Calculated properties

Formula	Space group	experimental value	Functional	Volume [Å³ per atom]
tetragonal SrLa₈	I4/mmm	-	r²SCAN	38.7
monoclinic SrMn₂PN₂	P2₁	-	r²SCAN	17.7
monoclinic LaPuH₅	Cc	-	r²SCAN	11.8
monoclinic Sc₂HfNb₃N₆	C2/m	-	r²SCAN	11.0
Rb4Tb3BiS8	R-3m	-	r2SCAN+rVV10	27.5
tetragonal Zr₂Pt₂Bi	P4/mbm	-	r²SCAN	20.5
Sr6Ge2NF	Fm-3m	-	r2SCAN+rVV10	26.3
trigonal MgCd₅P₂Cl₆	P3̄m1	-	r2SCAN+rVV10	24.9
Fr3Rb2IO6	C2/m	-	r²SCAN	22.2
triclinic C₁₇H₁₇N₃	P1̄	-	r2SCAN+rVV10	9.0
trigonal CuNiInF₆	P3̄1c	-	r2SCAN+U	12.7
orthorhombic K₂NaGaO₃	Cmme	-	r²SCAN	15.9
monoclinic Ca₂PdSi₂	C2/m	-	r²SCAN	20.8
triclinic Na₂BiAuCl₆	P1	-	r2SCAN+rVV10	26.5
tetragonal Rb₂NaMg₂H₇	I4/mmm	-	r²SCAN	14.7
Zr3NiPd3As4	Pm	-	r²SCAN	17.7
Pd5Bi6	Immm	-	r²SCAN	22.9
trigonal NaCrVCl₆	P3̄1c	-	r2SCAN+U	23.0
trigonal CaLa₂Mn₃O₉	P3̄c1	-	r2SCAN+U	11.5
monoclinic CsRb₂PuCl₈	P2/m	-	r2SCAN+rVV10	36.0
tetragonal InGa₂I₃	I4/mmm	-	r2SCAN+rVV10	36.6
C16H12CdCl2N4O2	C2/c	-	r2SCAN+rVV10	10.6
cubic Sn₄BiSb₃	Pm3̄m	-	r2SCAN+rVV10	29.1
CsGaBP2O8(OH)	P21/c	volume 12.50 Å³/atom (295 K, diffraction)	r²SCAN	12.7